| Crystal | Space group | System | Theory | Volume [Å³/atom] | lab value |
|---|---|---|---|---|---|
| hcp metallic silver | - | -1.2% (10-10) biaxial strain | SCC-DFTB (tight binding) | 19 | unstrained Ag (P63/mmc): volume = 17.81 Å³/atom (diffraction) |
| orthorhombic Ta3CB2 | Amm2 | - | GGA-PBEsol | 12 | - |
| rhombohedral TlAuO2 | R-3m | - | PET-MAD-S 1.6 (machine-learned potential) | 15 | - |
| rhombohedral W3Ta4ZrC8 | R3m | - | TPSS | 11 | - |
| tetragonal Au2BaSe2 | I4/mmm | - | r2SCAN meta-GGA | 25 | - |
| tetragonal MnBaPAs | I4/mmm | +1.6% (110) biaxial strain | PET-OMat-S (machine-learned potential) | 23 | - |
| orthorhombic Ni4PdCoFe2 | Pmmm | uniaxial strain ε = -0.75% along [010] | PET-OMat-S (machine-learned potential) | 12 | - |
| tetragonal SrCaO2 | P4/mmm | - | DFT-LDA | 15 | - |
| hexagonal molybdenum monophosphide | - | -2% (0001) biaxial strain | SevenNet-0 (machine-learned potential) | 14 | unstrained MoP (P-6m2): volume = 14.35 Å³/atom (diffraction) |
| cubic strontium titanium oxide | Pm-3m | uniaxial strain ε = +2% along [001] | rigid-ion Morse (force field) | 12 | unstrained SrTiO3 (Pm-3m): volume = 11.91 Å³/atom (diffraction) |
| tetragonal NbLuS4 | I-4m2 | under 3 GPa pressure | GGA-PBEsol | 21 | - |
| rhombohedral C (carbon) | R-3m | -1% (0001) biaxial strain | rev-vdW-DF2 | 9 | unstrained C (Fd-3m): volume = 5.67 Å³/atom (323 K, diffraction) |